Simulation summary

According to rVV10, C₄OS₅ [Pc, no. 7] has a volume of 17.9 Å³/atom. Experimentally, C4OS5 (Pc) has a volume of 18.66 Å³/atom (294 K, diffraction).